Computed values

## tetragonal Ag2O8ReTc (space group No. 82), point defect V_Ag^{0} (site 1 of 2), 24-atom cell
r²SCAN results
theoretical widest gap near the Fermi level: 2.114 eV
theoretical gap between filled and empty levels: 0.000 eV

## rhombohedral Al4GaSb5 (space group No. 160)
HSEsol results
theoretical widest gap near the Fermi level: 1.316 eV
theoretical gap between filled and empty levels: 1.316 eV
lab value: Al0.8Ga0.2Sb (alloy, F-43m): band gap 1.49 eV (300 K, cast ingot, p-type 8.6e17 to 2.8e18 cm-3, optical)

## monoclinic GeN4Si2 (space group No. 6)
GGA-PBEsol results
theoretical widest gap near the Fermi level: 3.631 eV
theoretical gap between filled and empty levels: 3.631 eV

## monoclinic AlCu2GaO4 (space group No. 12), point defect V_Al^{0}, under +2.4% of biaxial strain in the (10-10) plane, 32-atom cell
r2SCAN0 results
theoretical widest gap near the Fermi level: 0.899 eV
theoretical gap between filled and empty levels: 0.000 eV
net spin moment of the cell: 3 μB
largest spin moment on one atom: 0.344 μB
lab value: undoped CuAl0.5Ga0.5O2 (alloy, R-3m): band gap 2.84 eV (optical absorption)

## hexagonal As2O9Si3 (space group No. 176), point defect V_As^{0}, 28-atom cell
HSE06@PBE results
theoretical widest gap near the Fermi level: 4.278 eV
theoretical gap between filled and empty levels: 1.570 eV
net spin moment of the cell: 3 μB
largest spin moment on one atom: 0.545 μB

## SiGe (space group Pmm2)
LDA results
theoretical widest gap near the Fermi level: 0.286 eV
theoretical gap between filled and empty levels: 0.286 eV
lab value: Si0.5Ge0.5 (alloy, amorphous): optical gap 1.43 eV (film, hydrogenated a-Si,Ge:H, about 50 at.% Ge, magnetron sputtered, Tauc plot)

## AlAs, point defect V_As^{0}, 32-atom cell
MS2 results
theoretical widest gap near the Fermi level: 1.432 eV
theoretical gap between filled and empty levels: 0.000 eV
lab value: undoped AlAs (F-43m): band gap 2.2 eV (298 K)

## wurtzite SeZn, point defect V_Se^{0}, 36-atom cell
HSE06@PBE results
theoretical widest gap near the Fermi level: 2.664 eV
theoretical gap between filled and empty levels: 2.664 eV
lab value: undoped SeZn (wurtzite, P63mc): band gap 2.8 eV

## orthorhombic AlGa4P5 (space group No. 44), point defect V_P^{0} (next to 2 Al and 2 Ga), 30-atom cell
HSE results
theoretical widest gap near the Fermi level: 1.045 eV
theoretical gap between filled and empty levels: 0.000 eV

## orthorhombic Ba2I2O (space group No. 72), point defect Se_I, 12.5% Se
HSE06@PBE results
theoretical widest gap near the Fermi level: 2.249 eV
theoretical gap between filled and empty levels: 1.631 eV
net spin moment of the cell: 1 μB
largest spin moment on one atom: 0.290 μB

## trigonal MoSSe3W (space group No. 156)
HSE06@PBE results
theoretical widest gap near the Fermi level: 1.306 eV
theoretical gap between filled and empty levels: 1.306 eV

## Na2O4S-V, vanadium replacing sulfur, 25% V
GGA-PBE results
theoretical widest gap near the Fermi level: 3.983 eV
theoretical gap between filled and empty levels: 0.055 eV

## trigonal Cd2Te3Zn (space group No. 156)
GGA-PBE results
theoretical widest gap near the Fermi level: 0.783 eV
theoretical gap between filled and empty levels: 0.783 eV

## Sb2Se3, point defect As_Se (site 2 of 3) in a sheet, 16.7% As
GGA-PBEsol results
theoretical widest gap near the Fermi level: 0.579 eV
theoretical gap between filled and empty levels: 0.000 eV

## trigonal MgPb2SeTe2 (space group No. 156)
HSE results
theoretical widest gap near the Fermi level: 0.781 eV
theoretical gap between filled and empty levels: 0.781 eV

## PtTe2, two-dimensional crystal
HSE results
theoretical widest gap near the Fermi level: 1.108 eV
theoretical gap between filled and empty levels: 1.108 eV

## low cristobalite (O2Si), point defect V_Si^{0}, 24-atom cell
HSE06@PBE results
theoretical widest gap near the Fermi level: 3.669 eV
theoretical gap between filled and empty levels: 2.158 eV
net spin moment of the cell: 4 μB
largest spin moment on one atom: 0.570 μB
lab value: undoped O2Si (quartz, P3121): band gap 9.0 eV (approximate)

## rhombohedral As5In7P2 (space group No. 160), point defect V_As^{0} (site 2 of 5), 42-atom cell
HSE06+D4 results
remark: doubtful
theoretical widest gap near the Fermi level: 0.260 eV
net spin moment of the cell: 1 μB

## monoclinic CdS3SeZn3 (space group No. 6), under +1% of biaxial strain in the (001) plane (on the ordered crystal's own axes)
PBEsol+D3(BJ) results
theoretical widest gap near the Fermi level: 1.716 eV
theoretical gap between filled and empty levels: 1.716 eV

## hexagonal Fe2O9Se3 (space group No. 176), point defect O_i^{0}, 28-atom cell
r²SCAN results
remark: not the ground state
theoretical widest gap near the Fermi level: 1.150 eV
theoretical gap between filled and empty levels: 1.150 eV

## monoclinic LaNb2O8Y (space group No. 5)
HSE06@PBE results
theoretical widest gap near the Fermi level: 5.753 eV
theoretical gap between filled and empty levels: 5.753 eV

## NbSeSBr2 (space group C2/m), Sb substituting for S, 1 in 6
r²SCAN results
remark: doubtful
theoretical widest gap near the Fermi level: 0.536 eV

## monoclinic GaN7Sc5Y (space group No. 8), point defect S_N (next to 6 Sc), 7.14% S
r²SCAN results
theoretical widest gap near the Fermi level: 0.669 eV
theoretical gap between filled and empty levels: 0.000 eV

## WMoSe2Te2 (space group P3m1)
HSE06@PBE results
theoretical widest gap near the Fermi level: 0.775 eV
theoretical gap between filled and empty levels: 0.775 eV